{"compound": "trigonal ScPo2", "space_group": "No. 164", "method": "vdW-DF-cx", "volume [Å³ per atom]": 31.1}
{"compound": "tetragonal MgCdSn2P4", "space_group": "No. 82", "method": "HSEsol", "net magnetic moment [μB per atom]": 0.00}
{"compound": "cubic Sn", "space_group": "No. 206", "method": "GGA-PBEsol", "density [g/cm³]": 6.27, "energy above competing phases [meV/atom]": 87, "states at Fermi level [per eV per atom]": 0.29, "expt.": "Sn (white, tetragonal, I41/amd): density 7.31 g/cm³ (298 K)"}
{"compound": "Tc3Sb3As4", "space_group": "Im-3m", "system": "(211) surface", "method": "r2SCAN+rVV10", "surface energy [J/m²]": 0.96}
{"compound": "Ca6VO8", "space_group": "Fm-3m", "method": "r2SCAN+U", "calculated least direct gap [eV]": 1.16}
{"compound": "rhombohedral Th2Ni11Zn6", "space_group": "No. 166", "system": "(10-11) surface plane, without spin polarization", "method": "r2SCAN meta-GGA", "surface energy [J/m²]": 1.59}
{"compound": "hexagonal TiWC2", "space_group": "No. 194", "system": "(10-11) surface plane", "method": "r2SCAN meta-GGA", "work function [eV]": 4.18}
{"compound": "K2ScSbSe4", "space_group": "R-3m", "method": "a fit to the RPA's screening (on r2SCAN's bands)", "inverse range of the screening [Å⁻¹]": 1.18}
{"compound": "tetragonal NaBeN", "space_group": "No. 129", "method": "HSE06 hybrid DFT", "calculated least direct gap [eV]": 3.01}
{"compound": "wurtzite MgTe", "space_group": "P63mc", "method": "QSGW with the vertex", "band gap by QSGW with the vertex [eV]": 4.33, "least direct gap by QSGW with the vertex [eV]": 4.33, "expt.": "band gap 3.49 eV (β, wurtzite, direct)"}
{"compound": "triclinic LiLaNdSbO6", "space_group": "No. 2", "method": "r2SCAN meta-GGA", "remark": "4f moments left out", "net magnetic moment [μB per atom]": 0.00}
{"compound": "triclinic Sn2Nb2O7", "space_group": "No. 1", "method": "HSE06 hybrid DFT", "calculated band gap [eV]": 2.01, "expt.": "Sn2Nb2O7 (Fd-3m): band gap 2.3 eV (powder, diffuse reflectance absorption edge)"}
{"compound": "ScB4", "space_group": "P4/mbm", "method": "r2SCAN meta-GGA", "net magnetic moment [μB per atom]": 0.00}
{"compound": "hexagonal Na2Ba4C12H7", "space_group": "No. 187", "system": "(0001) surface plane", "method": "r2SCAN+rVV10", "surface energy [J/m²]": 0.39}
{"compound": "cubic Ta3VOs4Ir4Zn4", "space_group": "No. 215", "method": "r2SCAN meta-GGA", "formation energy [eV per atom]": -0.43}
{"compound": "rhombohedral V7(BO3)8", "space_group": "No. 148", "method": "r2SCAN+U", "density [g/cm³]": 3.82, "energy above competing phases [meV/atom]": 45}
{"compound": "tetragonal Hf5Re3Hg3", "space_group": "No. 123", "method": "r2SCAN meta-GGA", "volume [Å³ per atom]": 19.3}
{"compound": "monoclinic AgCd2InS4", "space_group": "No. 10", "method": "HSE06+D3", "calculated band gap [eV]": 1.20}
{"compound": "tetragonal Co2NbAl", "space_group": "No. 123", "method": "r2SCAN meta-GGA", "volume [Å³ per atom]": 13.2}
{"compound": "rhombohedral BeSe", "space_group": "No. 160", "method": "r2SCAN meta-GGA", "density [g/cm³]": 4.24, "energy above competing phases [meV/atom]": 6, "cohesive energy [eV/atom]": 4.10, "expt.": "BeSe (F-43m): cohesive energy 725 kJ/mol (heats of formation); BeSe (sphalerite, F-43m): density 4.315 g/cm³"}
{"compound": "rhombohedral KSc(CO3)2", "space_group": "No. 148", "method": "evGW0 from r2SCAN", "least direct gap by evGW0 [eV]": 8.16}
{"compound": "tetragonal Ir3Pt5P3", "space_group": "No. 109", "system": "(110) surface plane", "method": "GGA-PBEsol", "surface energy [J/m²]": 1.85}
{"compound": "trigonal Sc3Ti6C8", "space_group": "No. 162", "method": "r2SCAN meta-GGA", "remark": "the magnetic order is undecided", "net magnetic moment [μB per atom]": 0.05}
{"compound": "Zr3WN6", "space_group": "Ia-3", "method": "r2SCAN meta-GGA", "net magnetic moment [μB per atom]": 0.00}